{"formula": "GeAl2S4", "sg": "No. 12", "xc": "GGA-PBEsol", "remark": "doubtful: the gap is so narrow that the bands may be inverted", "electron effective mass [m_e]": 0.22}
{"formula": "Cs2PdIClBr2", "sg": "No. 6", "xc": "r²SCAN+rVV10", "calculated band gap [eV]": 1.42}
{"formula": "Hf-Ru compound Hf15Ru", "sg": "No. 221", "xc": "LDA", "calculated band gap [eV]": 0.00}
{"formula": "Ca2SeF2", "sg": "No. 164", "xc": "GGA-PBEsol", "formation energy [eV/atom]": -3.14}
{"formula": "MgPt4Zn3", "sg": "I4/mmm", "case": "+1.2% biaxial strain in the (100) plane", "xc": "r²SCAN", "density of states within about 0.2 eV of the Fermi level [states/eV per atom]": 0.222, "energy relative to the unstrained cell [meV/atom]": 2.659, "mean in-plane stress, positive in tension [GPa]": 2.405}
{"formula": "chalcopyrite CuAlSe2", "xc": "optB86b-vdW+U", "hole mass (harmonic mean over directions) [m_e]": 0.389}
{"formula": "lanthanum gold germanide LaAuGe", "sg": "No. 194", "xc": "TM", "remark": "doubtful: it includes the strain energy of another functional's geometry", "formation energy [eV/atom]": -0.88}
{"formula": "Co-Ni compound Co3Ni7", "sg": "No. 12", "xc": "GGA-PBEsol", "density of states within about 0.2 eV of the Fermi level [states/eV per atom]": 1.274, "spin polarisation near the Fermi level [%]": -75.76, "largest spin moment on one atom [μB]": 1.714}
{"formula": "Ga6As5Sb", "sg": "No. 156", "xc": "GFN1-xTB (tight binding)", "volume [Å³/atom]": 24.9}
{"formula": "Ti-Ni-Rh compound Ti4NiRh", "sg": "No. 123", "case": "-3% biaxial strain in the (001) plane", "xc": "PET-OMAD-S (machine-learned potential)", "volume [Å³/atom]": 14.2}
{"formula": "cobalt platinum nickel silicide CoPtNiSi3", "sg": "No. 25", "xc": "r²SCAN", "longest distance from Si to its first shell of neighbours [Å]": 2.990}
{"formula": "Ni-Pt-Al compound Ni2PtAl3", "sg": "No. 65", "xc": "r²SCAN+rVV10", "density of states within about 0.2 eV of the Fermi level [states/eV per atom]": 0.378}
{"formula": "cesium chromium bromide Cs2CrBr6", "sg": "No. 225", "case": "+2% uniaxial strain along [110]", "xc": "optB88-vdW", "magnetic moment [μB/atom]": 0.26}
{"formula": "ZrNi3Ge2Si2", "sg": "No. 6", "case": "+3.6% shear strain between [010] and [100]", "xc": "r²SCAN", "mean distance to the nearest neighbour [Å]": 2.351, "shortest distance from Ni to its first shell of neighbours [Å]": 2.222, "longest distance from Ni to its first shell of neighbours [Å]": 2.951}
{"formula": "Ir-Sn compound IrSn2", "sg": "No. 225", "xc": "vdW-DF-C09", "elastic constant C44 [GPa]": 30.01, "Poisson's ratio (Hill average)": 0.378, "longitudinal speed of sound in a polycrystal [km/s]": 4.032, "transverse speed of sound in a polycrystal [km/s]": 1.783, "elastic Debye temperature [K]": 214.6}
{"formula": "Ni-Pd-Ag-Bi compound Ni3Pd3AgBi", "sg": "No. 38", "case": "spins ferromagnetic", "xc": "GGA-PBEsol", "density of states within about 0.4 eV of the Fermi level [states/eV per atom]": 1.142, "spin polarisation near the Fermi level [%]": -21.39, "largest spin moment on one atom [μB]": 0.256}
{"formula": "pyrite IrO2", "xc": "GGA-PBEsol", "density of states within about 0.4 eV of the Fermi level [states/eV per atom]": 0.611}
{"formula": "scandium lanthanum ruthenium oxide ScLaRu2O6", "sg": "No. 12", "xc": "r²SCAN", "mean distance from the La site to its 6 nearest neighbours [Å]": 2.567}
{"formula": "Mg2BeCd2HgSe6", "sg": "No. 6", "xc": "PET-OMat-S (machine-learned potential)", "remark": "without LO-TO splitting", "highest zone-center phonon [cm-1]": 462}
{"formula": "Li5NI2", "sg": "No. 71", "case": "on the lattice of Li5NBr2", "xc": "PBEsol+D3(BJ)", "electron effective mass [m_e]": 0.36}
{"formula": "InB7N8", "sg": "Imm2", "xc": "vdW-DF-cx", "density of states within about 0.4 eV of the Fermi level [states/eV per atom]": 0.043}
{"formula": "NbWTi2O8", "sg": "C222", "xc": "MACE-MPA-0 (machine-learned potential)", "remark": "doubtful: it relaxed to a cell whose proportions differ from the given one's by over 8%", "lowest optical phonon at the zone centre (negative if imaginary) [cm⁻¹]": -38.79}
{"formula": "wurtzite InSb", "sg": "No. 186", "case": "-1.2% uniaxial strain along [0001]", "observed": "unstrained InSb (F-43m): volume 33.98 Å³/atom (diffraction)", "xc": "LDA", "volume [Å³/atom]": 32.9}
{"formula": "UNI", "sg": "No. 129", "xc": "LDA", "remark": "doubtful", "density of states within about 0.2 eV of the Fermi level [states/eV per atom]": 1.683, "spin polarisation near the Fermi level [%]": 98.90}
{"formula": "Ni-Au-Cu-Sn compound Ni2AuCuSn4", "sg": "No. 164", "xc": "PET-OMat-S (machine-learned potential)", "shear modulus (Hill average) [GPa]": 36.84, "Young's modulus (Hill average) [GPa]": 97.73, "elastic constant C11 [GPa]": 130.9, "elastic constant C12 [GPa]": 77.82, "elastic constant C13 [GPa]": 66.42, "elastic constant C33 [GPa]": 162.4}
{"formula": "rhenium silicide Re3Si", "sg": "No. 225", "xc": "r²SCAN", "elastic constant C44 [GPa]": 69.69, "Poisson's ratio (Hill average)": 0.411, "longitudinal speed of sound in a polycrystal [km/s]": 4.936, "transverse speed of sound in a polycrystal [km/s]": 1.922, "elastic Debye temperature [K]": 269.0}
{"formula": "MgCN2", "sg": "No. 166", "case": "-1% uniaxial strain along [0001]", "xc": "vdW-DF-cx", "electron effective mass [m_e]": 0.95}
{"formula": "AgSbSe", "sg": "No. 62", "xc": "B3LYP", "remark": "doubtful: the run may have ended in a false, metastable or unconverged electronic or spin state", "calculated band gap [eV]": 0.26}
{"formula": "Ge3C4", "sg": "No. 12", "xc": "GFN1-xTB (tight binding)", "hole mass (harmonic mean over directions) [m_e]": 0.311}
{"formula": "C6H11NO5", "sg": "P1", "xc": "HSE06+D3", "longest distance from N to its first shell of neighbours [Å]": 1.051}
{"formula": "Nb-W-V compound NbW4V5", "sg": "No. 123", "xc": "HSE", "calculated band gap [eV]": 0.00}
{"formula": "Mg-Cu-Sn compound MgCu4Sn", "sg": "No. 216", "xc": "vdW-DF-cx", "density of states within about 0.2 eV of the Fermi level [states/eV per atom]": 0.144}